{"formula": "potassium fluoride (KF₃)", "sg": "R3̄m", "xc": "HSE06", "average volume per atom [Å³/atom]": 21.8}
{"formula": "AgAlSe2", "sg": "P-4m2", "xc": "r²SCAN+rVV10", "ΔHf [eV/atom]": -0.68}
{"formula": "rubidium fluoride (RbF₂)", "sg": "I4/mmm", "xc": "the Bethe-Salpeter equation (on r²SCAN's bands)", "BSE-calculated electron–hole binding energy of the lowest-lying spin-singlet exciton [eV]": 3.207, "ΔEST [meV]": 1534.8}
{"formula": "calcite-type GaBO₃", "sg": "R3̄c", "xc": "r²SCAN", "average volume per atom [Å³/atom]": 8.6, "expt.": "volume 8.53 Å³/atom (100 K, diffraction)"}
{"formula": "rock-salt DyS", "xc": "r²SCAN", "smallest principal plasma frequency ħω_p [eV]": 7.14, "solar-weighted absorptance of a planar surface [%]": 18, "luminous transmittance in daylight (200 nm film) [%]": 0.0, "ratio of the second-largest to the largest principal plasma energy": 1}
{"formula": "cristobalite-type BPO₄", "xc": "PBEsol, fully quasi-harmonic", "fully quasi-harmonic average linear thermal expansivity at room temperature using the PBEsol functional [×10⁻⁶ K⁻¹]": 6.6, "expt.": "linear thermal expansion coefficient 9.4 10⁻⁶/K (powder, 298 to 1173 K, high-temperature X-ray diffraction)"}
{"formula": "lithium zinc fluoride (Li₂ZnF₄)", "sg": "C2/m", "xc": "r²SCAN", "ΔHf [eV/atom]": -2.90}
{"formula": "indium tin bromide (InSnBr₃)", "sg": "R3c", "xc": "HSE06", "calculated band gap [eV]": 3.24}
{"formula": "sodium niobium oxide (NaNbO₂)", "sg": "P6̄m2", "xc": "r²SCAN+rVV10", "magnetic moment [μB/atom]": 0.00}
{"formula": "Hf₂TeSe", "sg": "P4mm", "xc": "r²SCAN+rVV10", "average volume per atom [Å³/atom]": 21.8}
{"formula": "CsPt3TlPb3", "sg": "R-3m", "xc": "r²SCAN", "magnetic moment [μB/atom]": 0.00}
{"formula": "sodium yttrium copper oxide (NaYCu₂O₄)", "sg": "P4/mmm", "xc": "r²SCAN", "calculated band gap [eV]": 0.23}
{"formula": "BaTeO3", "sg": "R3m", "xc": "r²SCAN", "electron effective mass m* [m_e]": 0.64}
{"formula": "lithium molybdenum beryllium boride (LiMoBeB₃)", "sg": "P3m1", "xc": "r²SCAN", "mass density [g cm⁻³]": 4.15, "cohesive energy (E_coh) [eV/atom]": 5.08}
{"formula": "zirconium thallium carbide (Zr₃TlC)", "sg": "Pm3̄m", "xc": "r²SCAN", "magnetic moment [μB/atom]": 0.00}
{"formula": "Li₃SbO₃", "sg": "R3m", "xc": "r²SCAN", "magnetic moment [μB/atom]": 0.00}